First-principles data

| compound | space group | case | experiment | theory | remark | result |
|---|---|---|---|---|---|---|
| Hg3Bi2 | P-3m1 | - | - | DFT-r2SCAN | doubtful | density of states within about 0.2 eV of the Fermi level 0.485 states/eV per atom |
| Ni₃Si (trinickel silicide) | Pm-3m, No. 221 | - | - | DFT-PBEsol | - | Poisson's ratio (Hill average) 0.294; longitudinal speed of sound in a polycrystal 7.058 km/s; transverse speed of sound in a polycrystal 3.814 km/s; elastic Debye temperature 581.4 K |
| Ga₄P₃As | P-4m2, No. 115 | -1.6% biaxial strain in the (001) plane | - | HSE06@PBE | - | calculated smallest direct gap 2.170 eV |
| AlB2N3 | Cmc21 | at 16 GPa | - | DFT-r2SCAN | doubtful | hole mass (harmonic mean over directions) 1.133 m_e |
| demicheleite-(Cl) (BiSCl) | Pnma | -0.5% biaxial strain in the (001) plane | unstrained BiSCl (Pnma): band gap = 1.89 eV (experimental value quoted from Springer Materials) | DFT-r2SCAN | - | calculated band gap 2.2 eV |
| NiAgCu₂ | R3m, No. 160 | -1% uniaxial strain along [0001] | - | EAM (force field) | - | volume 13 Å³ per atom |
| Ce₂Al₂GeSi | Imm2, No. 44 | - | - | DFT-PBE | - | longest distance from Al to its first shell of neighbours 2.470 Å |
| lacunar spinel Mo₄AlS₈ | F-43m, No. 216 | -0.75% biaxial strain in the (001) plane | - | DFT-PBE | - | magnetic moment 0.0 μB per atom |
| Mg₂TiGeO₆ | R3, No. 146 | -3% biaxial strain in the (0001) plane | - | PET-OMAD-S (machine-learned potential) | - | volume 10 Å³ per atom |
| Cu₄Co₆SO₁₂ | Fmm2, No. 42 | - | - | PBE+U | - | volume 14 Å³ per atom |
| Sr2HfTiO6 | Pmm2 | +0.75% uniaxial strain along [100] | - | MACE-MPA-0 (machine-learned potential) | - | volume 13 Å³ per atom |
| Ta3Nb3AsP5 | Cm | -3.6% uniaxial strain along [001] | - | PET-MAD-S 1.6 (machine-learned potential) | - | volume 16 Å³ per atom |
| Cu₄Ti₃Al | Im-3m, No. 229 | - | - | DFT-PBEsol | - | formation energy -0.1 eV per atom |
| Cd₆S₃SeTe₂ | P3m1, No. 156 | - | - | PET-OMat-S (machine-learned potential) | - | volume 30 Å³ per atom |
| orthorhombic yttrium orthochromite | - | spins ferromagnetic | - | PBE+U | - | magnetic moment 0.6 μB per atom |
| stishovite (silicon(IV) oxide) | - | - | - | DFT-r2SCAN | - | energy relative to the I-42d structure 140.8 meV/atom |